monoclinic Mg2TiSiO6 [Cm], cell parameters taken from Mg2SiGeO6 | mBJ (remark: doubtful) | hole eff. mass (directional harmonic avg.): 4.746 m_0
GeHfO4 [P-6m2] | SevenNet-0 (machine-learned potential) | min. optical phonon freq. at Γ (imag. as negative): -79.58 cm-1
trigonal TiSn2S5Se [P3m1] | MACE-MPA-0+D3(BJ) (machine-learned potential) | bulk elastic modulus: 37 GPa
hexagonal Mg3ReH7 [P63/mmc] | PBE0@PBE | calculated bandgap energy: 4.4 eV
tetragonal LiAgF2 [P4/mmm] | GGA-PBE | calculated minimum direct band gap: 2.009 eV
TaNbO5 [Pm], +2% biaxial strain in the (001) plane, other dimensions held | PET-MAD-S 1.6 (machine-learned potential) | strain energy: 16.48 meV/atom | average in-plane stress (tensile positive): 9.271 GPa
L21 Co2MnSb | MACE-MPA-0 (machine-learned potential) | V/N: 13 A^3/atom
monoclinic strontium acetylide, ε_[001] = -3%, uniaxial | rSCAN (remark: doubtful) | hole eff. mass (directional harmonic avg.): 3.498 m_0
SrTi2ZrO6 [P4/mmm] | MACE-MPA-0 (machine-learned potential) (remark: without LO-TO splitting) | highest optical phonon frequency at Γ: 765 cm-1
hexagonal Mn3Sn [P63/mmc], in the ferromagnetic phase | GGA-PBEsol | formation energy: 0.1 eV per atom
monoclinic Cs2O6IBr [Cm] | r²SCAN+D4 (remark: doubtful: it includes the strain energy of another functional's geometry) | formation energy: -1.0 eV per atom
rhombohedral Li2SbNbO6 [R3] | revPBE (remark: doubtful: it includes the strain energy of another functional's geometry) | formation energy: -2.0 eV per atom
tetragonal LaCu2Ge2 [I4/mmm] | r²SCAN | formation energy: -0.6 eV per atom
Ga4Al2P5Sb [Cm] | RPBE | calculated bandgap energy: 0.8 eV
cubic HfRh3 [Pm-3m], (001) plane strained biaxially by -2.4% | rev-vdW-DF2 | electronic DOS in a window of about ±0.2 eV centered on the Fermi energy: 0.885 states/eV per atom | mean Fermi velocity ⟨v_F⟩: 4.364 10⁵ m/s | strain energy: 19.63 meV/atom | average in-plane stress (tensile positive): -8.825 GPa
orthorhombic perovskite barium metatitanate, (001) plane strained biaxially by -2.4% | GGA-PBEsol | V/N: 12 A^3/atom [expt.: unstrained BaTiO3 (Amm2): volume = 12.85 Å³/atom (diffraction)]